DFT results

tetragonal GaAsO4 in P-421m, No. 113 by r2SCAN => V/N 9.5 Å³ per atom [observed: GaAsO4 (P3121): volume = 13.61 Å³/atom (173 K, diffraction)]
PbCuBS3 in P213 by r²SCAN+rVV10 => V/N 21.9 Å³ per atom
tetragonal Ni2SmSi2 in I4/mmm, No. 139 by r2SCAN => V/N 15.2 Å³ per atom [observed: volume = 15.30 Å³/atom (diffraction)]
trigonal Cd3Ag2 in P-3m1, No. 164 by r²SCAN+rVV10 => V/N 19.2 Å³ per atom
rhombohedral LuRbSe2 in R-3m, No. 166 by r²SCAN+rVV10 => V/N 28.9 Å³ per atom [observed: volume = 29.06 Å³/atom (153 K, diffraction)]
monoclinic Ru3Ni3ScP4 in Pm, No. 6 by PBEsol => V/N 12.6 Å³ per atom
rhombohedral BiCa2I in R-3m, No. 166 by r2SCAN => V/N 36.0 Å³ per atom
tetragonal Fe2TbSi2 in I4/mmm, No. 139 by r2SCAN => V/N 15.7 Å³ per atom
tetragonal GaAcBaO4 in I4mm, No. 107 by r2SCAN => V/N 14.7 Å³ per atom
tetragonal HgSO4 in I41/amd, No. 141 by r²SCAN+rVV10 => V/N 12.8 Å³ per atom [observed: HgSO4 (Pmn21): volume = 12.65 Å³/atom (diffraction)]
rhombohedral Cu4LaSr2 in R-3m, No. 166 by r2SCAN => V/N 26.6 Å³ per atom
rhombohedral AlBe3ScC3 in R3m, No. 160 by r2SCAN => V/N 9.1 Å³ per atom
rhombohedral AlPbBa3F5 in R-3m, No. 166 by r2SCAN => V/N 22.5 Å³ per atom
ReRh2Ir in Cmcm by r2SCAN => V/N 14.0 Å³ per atom
orthorhombic Ag2S in Cmcm, No. 63 by r2SCAN => V/N 20.4 Å³ per atom [observed: Ag2S (P21/c): volume = 18.90 Å³/atom (diffraction)]
triclinic Ga4Cu6S9 in P1, No. 1, no spin by r2SCAN => V/N 18.2 Å³ per atom
triclinic Ca9Sr2O11 in P-1, No. 2 by r2SCAN => V/N 14.4 Å³ per atom
Nb2WO6(SeO3)2 in C2 by HSE06+D3 => V/N 14.0 Å³ per atom
PbFCl-type BaHCl by r2SCAN => V/N 23.4 Å³ per atom [observed: volume = 23.29 Å³/atom (diffraction)]
tetragonal AlAcN2 in P4/nmm, No. 129 by r²SCAN+rVV10 => V/N 14.1 Å³ per atom
hexagonal PtMgTm in P-62m, No. 189 by r2SCAN => V/N 20.4 Å³ per atom
orthorhombic Zr4YSi3 in Ama2, No. 40, no spin by r2SCAN => V/N 20.2 Å³ per atom
trigonal PbTlZr2P in P3m1, No. 156 by r²SCAN+rVV10 => V/N 23.4 Å³ per atom
RbGeCl3 in R3m by r²SCAN+rVV10 => V/N 29.5 Å³ per atom [observed: RbGeCl3 (P21/m): volume = 30.86 Å³/atom (diffraction)]